RPA@r²SCAN gives Y2Co3RhB4C2 (C222) a formation energy from the elements of -0.47 eV/atom.
r²SCAN+D3(BJ) predicts that Sn2SiGe3 (I-4m2) (remark: doubtful: it includes the strain energy of another functional's geometry) has a formation energy from the elements of 0.07 eV/atom.
SevenNet-0 (machine-learned potential) gives hexagonal Laves phase NbCr2 a formation energy from the elements of -0.13 eV/atom. Measurements on NbCr2 (Fd-3m) find a formation enthalpy of -8.701 kJ/mol (drop solution calorimetry).
MS1 predicts that Nb2Ru (P-3m1) (remark: doubtful: it includes the strain energy of another functional's geometry) has a formation energy from the elements of -0.29 eV/atom.
r²SCAN+rVV10 predicts that Nb4Fe2NiPtSn4 (I-4) has a formation energy from the elements of -0.31 eV/atom.
DFT (r2SCAN) predicts that SrLa4Te5 (I4/mmm) has a formation energy from the elements of -1.87 eV/atom.
PET-MAD-S 1.6+D3(BJ) (machine-learned potential) gives Li4V4Os4Sn3Pb (P-43m) a formation energy from the elements of -0.07 eV/atom.
DFT (r2SCAN) gives Hf2Zr2PtAu3 (I4mm) a formation energy from the elements of -0.68 eV/atom.